First-principles data

Mg2CdI6 in C2/m (4 GPa) was studied in rev-vdW-DF2, where its calculated lowest direct bandgap equals 2.201 eV.
Within B1WC, Li2PbGeS3Se in Cm is found to have a calculated lowest direct bandgap of 2.995 eV.
BiAt3 in R-3 was studied in DD-r2SCANH, where its calculated lowest direct bandgap equals 2.585 eV.
Within r2SCAN0, TeO2Cl2 in Fdd2 is found to have a calculated lowest direct bandgap of 4.535 eV.
BaNb2O6 in Pmma (+0.8% biaxial strain in the (010) plane) was studied in HSE06, where its calculated lowest direct bandgap equals 3.875 eV. In experiments on unstrained BaNb2O6 (C2221), the band gap is 3.84 eV (powder, diffuse reflectance).
Within GW (G0W0@HSE06), Y4C3 in I-43d (4.5 GPa) is found to have a calculated lowest direct bandgap of 0.881 eV.
CsRbBr2F4 in R-3m was studied in DD-r2SCANH, where its calculated lowest direct bandgap equals 7.497 eV.
K2NaYCl6 in R-3 was studied in LC-ωPBE, where its calculated lowest direct bandgap equals 12.12 eV and its median energy of optical transitions equals 17.03 eV.